First-principles data

formula & symmetry & system & experiment & functional & remark & result \\
\hline
CuSn4 & Ccce & -2% biaxial strain in the (001) plane & - & PBE & doubtful & near-Fermi-level density of states (DOS, window half-width ≈ 0.2 eV) 0.440 states/eV per atom \\
TiWO5 & Pm & - & - & optB88-vdW & doubtful & electron effective mass m* 0.73 m0 \\
In4GaScN6 & Cm & - & - & PET-MAD-S 1.6 (machine-learned potential) & - & E$_{f}$ -0.49 eV/atom \\
CuAl3 & P4/mmm & - & - & EAM (force field) & - & incompressibility 95 GPa \\
elpasolite Rb$_{2}$NaYF$_{6}$ & - & - & volume = 17.59 Å³/atom (diffraction) & vdW-DF-cx & - & cell volume per atom 17.8 Å³ per atom \\
monoclinic Ga$_{3}$As$_{2}$Sb & #8 & uniaxial strain ε = +1.6% along [001] & - & PBE & - & strain energy per atom 1.802 meV/atom; tension-positive uniaxial stress 1.429 GPa \\
monoclinic SnSi$_{3}$O$_{8}$ & #10 & uniaxial strain ε = -1.5% along [001] & - & PBEsol & without LO-TO splitting & maximum zone-center phonon frequency (no LO-TO splitting) 924 cm⁻¹ \\
tetragonal FeCo$_{2}$CSn & #123 & (001) biaxial strain, ε = +1.5% & - & r2SCAN & - & near-Fermi-level density of states (DOS, window half-width ≈ 0.2 eV) 0.370 states/eV per atom; spin polarization near the Fermi level -27.10 %; largest single-site spin moment (m$_{max}$) 2.231 μ_B \\
trigonal NaLi$_{5}$P$_{2}$ & #156 & - & - & PET-OMat-S+D3(BJ) (machine-learned potential) & - & E$_{f}$ -0.69 eV/atom \\
tetragonal SnSi$_{4}$Ge$_{5}$ & #119 & uniaxial strain ε = +1% along [110] & - & PBEsol & - & cell volume per atom 22.6 Å³ per atom \\
monoclinic TiVO$_{4}$ & #14 & (001) biaxial strain, ε = +0.5% & - & r2SCAN & - & computed band gap 0.00 eV \\
hexagonal ZrVN$_{2}$ & #187 & at the lattice parameters of ZrTiN$_{2}$ & - & AM05 & - & near-Fermi-level density of states (DOS, window half-width ≈ 0.2 eV) 0.646 states/eV per atom \\